DFT results

Within MACE-MPA-0 (machine-learned potential), GeSi2 [I-4m2] (+1% biaxial strain in the (001) plane, other dimensions held) (remark: without LO-TO splitting) is found to have a top zone-centre optical mode of 380 cm⁻¹.
AuNiSn8 [#21] was studied in PBEsol, where its distance from Ni to its farthest first-shell neighbor equals 2.698 Å.
ordered Al0.5Ga0.5N [#51] was studied in PET-OMAD-S (machine-learned potential) (remark: doubtful: it includes the strain energy of another functional's geometry), where its ΔH_f equals -0.54 eV/atom.
Within PBE, MnNi2Pd [#99] is found to have a V/N of 12.9 A^3/atom.
A two-dimensional (2D) nanosheet of SrTe6Zr (+2.4% biaxial strain in its plane) was studied in PBE (remark: doubtful), where its vacuum work function equals 3.90 eV.
BrGaHgSe2 [#10] (on the lattice of CdGaSe2Br) was studied in PBEsol, where its computed energy gap equals 0.00 eV.
hafnium silicate [#3] was studied in PW91 (remark: doubtful: it includes the strain energy of another functional's geometry), where its ΔH_f equals -3.13 eV/atom. In the lab, HfSiO4 (hafnon (zircon structure), I41/amd) shows a formation enthalpy of -2050.6 kJ/mol (298 K, drop solution calorimetry).
ordered In0.75Ga0.25 [#65] (at 3 GPa) was studied in PET-OMat-S (machine-learned potential) (remark: without LO-TO splitting), where its top zone-centre optical mode equals 136 cm⁻¹.
α-tin monosulfide was studied in LDA, where its V/N equals 22.6 A^3/atom. Experiment gives SnS (Pnma) a volume of 24.54 Å³/atom (diffraction).
1T-titanium diselenide (at 2 GPa) was studied in LDA, where its density of states within about 0.2 eV of the Fermi energy equals 0.322 states/eV per atom and its average electron speed at the Fermi level equals 4.710 10⁵ m/s.
MoReS2Te2 [#187] (at 3 GPa) was studied in LDA, where its computed energy gap equals 0.00 eV.
H2NbO6Ta [#148] was studied in PBEsol, where its ΔH_f equals -2.03 eV/atom.
Ta2O5 [Pmmn] was studied in CHGNet 0.3.0 (machine-learned potential), where its V/N equals 14.2 A^3/atom. Experiment gives Ta2O5 (Pmmm) a volume of 12.73 Å³/atom (diffraction).
AlLa2O6V [#123] was studied in PET-OMat-S (machine-learned potential), where its B_0 equals 174 GPa.
SbGa4As5 [Cm] was studied in PBE, where its V/N equals 24.8 A^3/atom.
Within LDA, GaInMgO4 [#74] is found to have a V/N of 11.5 A^3/atom.